chalcopyrite ZnSiAs2 (I-42d)
functional: a search for surface states (r²SCAN)
remark: may differ on a face or cut of like energy
calculated extent of unoccupied surface states into the band gap: 0.75 eV
calculated band gap narrowing due to occupied surface states: 0.00 eV
calculated portion of the bandgap spanned by surface states: 0.75 eV

Mg4PI5 (P21/m)
functional: r2SCAN
net spin moment: 0.00 μB per atom

Ni2TiRe2TeO14 (P3)
functional: r²SCAN+U+rVV10
remark: the magnetic order is undecided
ferromagnetic stabilization energy relative to the lowest competing magnetic order: -2 meV per magnetic atom

PbTi(PO4)2 (C2/c)
functional: r2SCAN
enthalpy of formation: -2.55 eV per atom

Zn4AlAsS4 (Cmc21)
functional: r2SCAN
theoretical density: 4.03 g cm⁻³
energy of cohesion: 3.31 eV per atom

NiRu2Al3 (Pmma)
functional: r2SCAN
mean E_vac for a set of vacancies: 2.10 eV

ordered NiGe0.5Si0.5 (P21/m)
functional: r2SCAN
modulus of rigidity: 80 GPa
Young's modulus: 206 GPa

ScC8 (P6/mmm)
functional: r2SCAN
theoretical density: 2.77 g cm⁻³
ΔE vs. competing phases: 157 meV per atom
energy of cohesion: 7.20 eV per atom
electronic density of states at the Fermi level N(E_F): 0.18 per eV per atom

Ru2TaO6 (Cmmm)
functional: r2SCAN
remark: the magnetic order is undecided
site magnetic moment (max.): 0.68 μ_B
volume magnetization μ_0M: 0.00 T
magnitude of the spin polarisation P at the Fermi energy: 0.00 %

NiTi2Mo14S31 (P1)
functional: r2SCAN
remark: the magnetic order is undecided
site magnetic moment (max.): 0.46 μ_B
volume magnetization μ_0M: 0.00 T
magnitude of the spin polarisation P at the Fermi energy: 45 %
ferromagnetic stabilization energy relative to the lowest competing magnetic order: 0.0 meV per magnetic atom

HgZn2GaAsSe3 (Pmm2)
functional: r2SCAN
electronic part of the relative permittivity at the r²SCAN level: 8.80

CsMg4As3 (P4/mmm)
functional: r2SCAN
mean atomic volume: 27.1 Å3/atom

Sc2Co3Si5(001) slab (C2/c)
functional: r2SCAN
work function φ: 4.37 eV

PrCdPSe (P3m1)
functional: r²SCAN+rVV10
modulus of rigidity: 22 GPa
Young's modulus: 60 GPa

alpha-Mg2C3
functional: HSE06
calculated direct band gap: 3.51 eV

Ga2O3 (Cmc21)
functional: HSE06
calculated bandgap: 4.32 eV
experiment: Ga2O3 (beta, monoclinic, C2/m): band gap 4.6 eV (powder, 300 K, diffuse reflectance)

AlWO4 (C2/m)
functional: HSE06
enthalpy of formation: -2.52 eV per atom

Mn9Cu2Al5 (P4mm)
functional: r2SCAN
theoretical density: 5.87 g cm⁻³
ΔE vs. competing phases: 27 meV per atom
energy of cohesion: 3.65 eV per atom
electronic density of states at the Fermi level N(E_F): 0.50 per eV per atom

trirutile-type Al2TeO6, Sb_Te
functional: r²SCAN+rVV10, against HSE06's band edges
dopant acceptor ionisation energy from the valence-band edge: 0.95 eV
deepest defect energy level (above the VBM or below the CBM, whichever is closer): 0.95 eV

TaNiAs2 (Pnma)
functional: r2SCAN
mean atomic volume: 15.4 Å3/atom

Si6P2S9 (C2)
functional: HSEsol
enthalpy of formation: -0.58 eV per atom

BaSrO2 (R-3m)
functional: r2SCAN
mean atomic volume: 19.2 Å3/atom

MgTe (P63/mmc)
functional: r²SCAN+rVV10
enthalpy of formation: -1.00 eV per atom
experiment: MgTe (wurtzite (B4), P63mc): formation enthalpy -208 kJ/mol (298 K)

TaSi2N4 (P-6m2)
functional: r2SCAN
remark: the magnetic order is undecided
site magnetic moment (max.): 0.29 μ_B
volume magnetization μ_0M: 0.12 T
magnitude of the spin polarisation P at the Fermi energy: 75 %
ferromagnetic stabilization energy relative to the lowest competing magnetic order: 0.0 meV per magnetic atom

NbW2B (Cmcm)
functional: PBEsol
net spin moment: 0.00 μB per atom

Ti13Pt19N6(111) slab (Pm-3m)
functional: PBEsol
specific surface energy: 1.92 J/m^2

NaSr3SiS3 (P-1)
functional: r2SCAN
mean atomic volume: 27.4 Å3/atom

ReI3 (P21/m)
functional: r²SCAN+rVV10
calculated bandgap: 0.95 eV

Ba2PtGe3 (P-62m), no spin
functional: r²SCAN+rVV10
theoretical density: 7.15 g cm⁻³
energy of cohesion: 4.48 eV per atom
electronic density of states at the Fermi level N(E_F): 0.293 per eV per atom

Lu2UO6 (P-3m1)
functional: r2SCAN
theoretical density: 10.24 g cm⁻³
ΔE vs. competing phases: 31 meV per atom
energy of cohesion: 7.13 eV per atom

MgVO2 (I41/amd)
functional: r²SCAN+U
site magnetic moment (max.): 2.19 μ_B
volume magnetization μ_0M: 0.00 T
ferromagnetic stabilization energy relative to the lowest competing magnetic order: -228 meV per magnetic atom

CdIn6SnP8 (F-43m)
functional: HSE06
calculated bandgap: 0.66 eV